First-principles data

Task: estimate the LDA result for L12 Ni3Mn (space group Pm-3m) (on the lattice of Ni3Pd) (remark: doubtful).
Answer: mean Fermi speed 2.033 10⁵ m/s

Q: What does SevenNet-l3i5 (machine-learned potential) give for NbMoSi₄ (space group C2/m) (at 4.5 GPa) (remark: without LO-TO splitting)?
A: The ω_max(Γ) is 469 cm⁻¹.

Task: estimate the r2SCAN result for BaBiAsO₆ (space group P312) (constrained to the SrBiAsO₆ lattice).
Answer: static relative permittivity 12

Task: estimate the PBEsol result for Al.
Answer: K0 82 GPa
In experiments on it, the bulk modulus is 76 GPa (polycrystal, average value).

Task: estimate the vdW-DF-cx result for RbAu (space group Fm-3m).
Answer: cell volume per atom 40 Å³/atom
Measurements on RbAu (Pm-3m) find a volume of 34.64 Å³/atom (diffraction).

Task: estimate the HSE06 result for TiCuAl₆ (space group P4/mmm).
Answer: lowest ω_opt(Γ) (< 0 if imaginary) 55.36 cm⁻¹

Q: What does r2SCAN give for In₃ScAl₂Sb₆ (space group Pmm2)?
A: The cell volume per atom is 33 Å³/atom.

Task: estimate the LDA result for TiAs (space group P6₃/mmc) (+4.5% [112̄0] uniaxial strain).
Answer: DOS within ~0.2 eV of EF 0.450 states/eV per atom, energy difference ΔE with respect to the unstrained lattice 15.24 meV per atom and longitudinal stress in uniaxial tension (+) or compression (−) 6.548 GPa

Task: estimate the N12 result for CsCN (space group Pmmn).
Answer: cell volume per atom 32 Å³/atom

Task: estimate the r2SCAN result for Ba₄SrAu₂S₂O₆ (space group C2/m).
Answer: formation energy per atom -1.9 eV per atom

Task: estimate the HSE06 result for Cu₂InScSe₃S (space group P1) (constrained to the Cu₂InAlSe₃S lattice) (remark: without LO-TO splitting).
Answer: ω_max(Γ) 374 cm⁻¹

Q: What does vdW-DF2 give for Ge2As2Te5 (space group P-3m1) (-2.25% uniaxial strain along [11-20])?
A: The lowest ω_opt(Γ) (< 0 if imaginary) is -50.81 cm⁻¹.

Task: estimate the r2SCAN result for Ca₂Si₃GeO₁₀ (space group P1̄).
Answer: calculated direct band gap 5.243 eV

Task: estimate the r2SCAN result for La₂IrGaSb (space group P4/mmm).
Answer: calculated bandgap 0.0 eV

Task: estimate the PBEsol result for RbLiBr₂ (space group Immm) (remark: without LO-TO splitting).
Answer: ω_max(Γ) 371 cm⁻¹

Task: estimate the r2SCAN result for Zn3S2Se (space group I-4m2).
Answer: unit-cell parameter a 3.874 Å, c 16.45 Å, crystallographic density Dx 4.564 g/cm^3, mean NN distance 2.359 Å, minimum first-shell distance around Se 2.430 Å and maximum first-shell bond length around selenium 2.430 Å

Task: estimate the r2SCAN result for TaAu₃ (space group P4/mmm).
Answer: cell volume per atom 17 Å³/atom

Q: What does MACE-MPA-0 (machine-learned potential) give for Zr₃Pd₂Zn (space group P4mm) (remark: without LO-TO splitting)?
A: The ω_max(Γ) is 212 cm⁻¹.

Task: estimate the PET-OMAD-S (machine-learned potential) result for antiperovskite Sr3PbO (space group Pm-3m) (-2% biaxial strain in the (110) plane).
Answer: lowest ω_opt(Γ) (< 0 if imaginary) 68.77 cm⁻¹

Task: estimate the LDA result for Ti₂Ir₂BiSb (space group P4̄m2) (constrained to the Hf₂Ir₂BiSb lattice).
Answer: lowest ω_opt(Γ) (< 0 if imaginary) 64.48 cm⁻¹

Q: What does PET-MAD-S 1.6 (machine-learned potential) give for Be₃Zn₅S₇Se (space group P3m1)?
A: The K0 is 79 GPa.

Task: estimate the r2SCAN result for Sn₃C₃Si₂ (space group P3m1).
Answer: DOS within ~0.2 eV of EF 0.174 states/eV per atom

Task: estimate the PBEsol result for L12 Pt₃Cu.
Answer: formation energy per atom -0.1 eV per atom

Q: What does r2SCAN give for GaAl₃BP₅ (space group R3m) (+1% equibiaxial strain in (0001))?
A: The cell volume per atom is 19 Å³/atom.